Q: What does SevenNet-l3i5+D3(BJ) (machine-learned potential) give for AlGa3N4 [No. 8]?
A: The E_f is -0.84 eV/atom.

Task: estimate the MACE-MPA-0 (machine-learned potential) result for a sheet of GaInSSe [No. 160] (1 layer) (remark: doubtful: it includes the strain energy of another functional's geometry).
Answer: E_f -0.55 eV/atom

Q: What does PBE give for TiO2-II?
A: The E_f is -3.04 eV/atom.
Experimentally, TiO2 (phase not stated) has a formation enthalpy of -938.7 kJ/mol, or -3.243 eV/atom (298 K).

Q: What does PET-MAD-S 1.6+D3(BJ) (machine-learned potential) give for SnSSe [No. 12]?
A: The E_f is -0.51 eV/atom.

Q: What does PBE+D3(BJ) give for beta-Si3N4 [P63/m] (remark: doubtful: it includes the strain energy of another functional's geometry)?
A: The E_f is -1.22 eV/atom.
As measured, it has a formation enthalpy of -828 kJ/mol (powder, 298.15 K, fluorine combustion calorimetry).

Q: What does PBEsol give for gamma-CuTi [No. 129] (remark: doubtful: it includes the strain energy of another functional's geometry)?
A: The E_f is -0.13 eV/atom.
Experiment gives CuTi (P4/nmm) a formation enthalpy of -22.2 kJ/mol, or -0.115 eV/atom (powder, calorimetry).

Task: estimate the PBEsol result for TaPt6GeSi [No. 174].
Answer: E_f -0.45 eV/atom

Task: estimate the LDA result for Sc2GaInO6 [No. 8].
Answer: E_f -2.85 eV/atom